First-principles data

## YNiAl (space group P-62m, no. 189)
r2SCAN+rVV10 results
volume: 18 Å³ per atom

## ScTaO4 (space group Cmmm, no. 65), (100) surface plane, 13.3 Å thick film
DFT (r2SCAN) results
surface energy: 1.9 J/m²

## BiSbSeS2, two-dimensional (2D) nanosheet
HSE06@PBE results
theoretical band gap: 1.1 eV

## wurtzite MgO, (11-20) surface plane, 5.0 Å thick film
DFT (r2SCAN) results
surface energy: 1.6 J/m²
observed: MgO (Fm-3m): mean surface energy 1.04 J/m² (total surface energy, extrapolated to 0 K, heat of solution)

## Zn2C (space group P42/mnm, no. 136)
PET-MAD-S 1.6 (machine-learned potential) results
energy of formation: 0.5 eV per atom

## CdZnSe2 (space group R3m, no. 160), (11-20) surface plane, 6.2 Å thick film
DFT (r2SCAN) results
surface energy: 0.4 J/m²

## rock-salt PbSe, (110) surface plane, 8.6 Å thick film
HSEsol results
theoretical band gap: 1.6 eV
observed: bulk PbSe (Fm-3m): band gap 0.28 eV (direct)

## TaW3Si8 (space group Cmmm, no. 65), (010) surface plane, 3.9 Å thick film
DFT-LDA results
remark: doubtful: it includes the strain energy of another functional's geometry
surface energy: 2.7 J/m²

## alpha-GeS, two-dimensional (2D) nanosheet, 1 layer thick
rev-vdW-DF2 results
ionization potential: 5.1 eV
observed: GeS (orthorhombic layered, Pnma): ionisation energy 5.74 eV (XPS)

## Hf8AlGe3 (space group P422, no. 89)
TPSS results
remark: doubtful: it includes the strain energy of another functional's geometry
energy of formation: -0.6 eV per atom

## beta-GaSe (space group P63/mmc, no. 194), C-on-Ga substitution, on 1 of 16 sublattice sites
PBE+D3(BJ) results
remark: doubtful: the moment doesn't fit the electron count, so bands are partly filled on this k-mesh
theoretical gap between filled and empty levels: 0.000 eV

## A15 V3Ga, Cd-on-Ga substitution, on 1 of 8 sublattice sites
DFT (PBE) results
lattice constant a: 4.808 Å
mean distance from the doped site to its 12 nearest neighbours: 2.780 Å
change in volume per atom: 1.336 %

## TaNb3C4 (space group P-6m2, no. 187), Hf-on-Nb substitution (site 2 of 2), on 1 of 12 sublattice sites
PET-MAD-S 1.6 (machine-learned potential) results
substitution energy: -0.6 eV

## W3Ge2Si4 (space group C2/m), (010) surface, 9.2 Å film
DFT (PBE) results
density of states within about 0.2 eV of the Fermi level: 0.509 states/eV per atom

## Cd2P3I (space group C2/c, no. 15), (001) surface plane, 7.4 Å thick film
SCAN results
remark: doubtful: it includes the strain energy of another functional's geometry
surface energy: 0.7 J/m²

## HgZnSe2 (space group P3m1, no. 156), (11-20) surface plane, 6.2 Å thick film
DFT (PBEsol) results
electron affinity: 4.2 eV

## SnSSe (space group P1, no. 1), Al-on-Sn substitution (next to 5 S and 1 Se), on 1 of 8 sublattice sites
PBE+D3(BJ) results
substitution energy: -0.5 eV

## cubic AlN (space group F-43m, no. 216), neutral H interstitial, nitrogen-rich, 32 atoms/cell
DFT (PBEsol) results
defect formation energy: 2.8 eV

## Y2O3 (space group R-3c, no. 167), (0001) surface plane, 7.5 Å thick film
PET-OMat-S (machine-learned potential) results
surface energy: 1.3 J/m²
observed: Y2O3 (cubic, Ia-3): mean surface energy 1.66 J/m² (surface enthalpy)

## ZrTiSi2 (space group Pmn21, no. 31)
DFT-LDA results
density of states within about 0.2 eV of the Fermi level: 0.295 states/eV per atom

## rhombohedral CrCl3, Co-on-Cr substitution, on 1 of 8 sublattice sites
DFT-LDA results
net spin moment of the cell: 3 μB
largest spin moment on one atom: 2.749 μB

## TiPdSi2 (space group Pmn21, no. 31)
DFT (PBEsol) results
density of states within about 0.2 eV of the Fermi level: 0.421 states/eV per atom

## MgZnO2 (space group R3m, no. 160)
HSE03 results
theoretical widest gap near the Fermi level: 3.015 eV
theoretical gap between filled and empty levels: 3.015 eV
observed: Mg0.5Zn0.5O (alloy): band gap 4.5 eV (film, metastable solid solution)

## MoMn (space group Cmmm, no. 65), (010) surface plane, 12.7 Å thick film
DFT (PBEsol) results
surface energy: 2.9 J/m²